DFT results

Measurements on SrSi6N8 (Imm2) find a = 7.855, b = 9.26, c = 4.801 Å (diffraction, on the paper's own axes).
Task: estimate the PBEsol result for SrSi<sub>6</sub>N<sub>8</sub> in Imm2, no. 44.
Answer: length of lattice vector a 7.889 Å, cell parameter along the b axis 9.300 Å, length of lattice vector c 4.813 Å, density 3.463 g/cm3, average distance from each atom to its closest neighbor 1.780 Å and minimum first-shell distance around N 1.682 Å

Q: What does PBEsol give for CuFeTa2O7 in C2 (remark: doubtful)?
A: The length of lattice vector a is 6.513 Å.

Task: estimate the r2SCAN result for ordered NiSi<sub>0.25</sub>Ge<sub>0.75</sub> in Pm, no. 6.
Answer: length of lattice vector a 5.287 Å, cell parameter along the b axis 3.396 Å, length of lattice vector c 5.764 Å, density 7.713 g/cm3, average distance from each atom to its closest neighbor 2.310 Å and conventional unit cell angle β 90.02 degrees

Q: What does PBE+D3(BJ) give for Mo<sub>2</sub>W<sub>2</sub>S<sub>3</sub>Se<sub>5</sub> in P3m1, no. 156 (-0.75% biaxial strain in the (0001) plane)?
A: The length of lattice vector a is 3.204 Å, the length of lattice vector c is 25.04 Å, the density is 7.836 g/cm3, the average distance from each atom to its closest neighbor is 2.464 Å, the minimum first-shell distance around Mo is 2.403 Å and the largest Mo–ligand distance in the first coordination shell is 2.521 Å.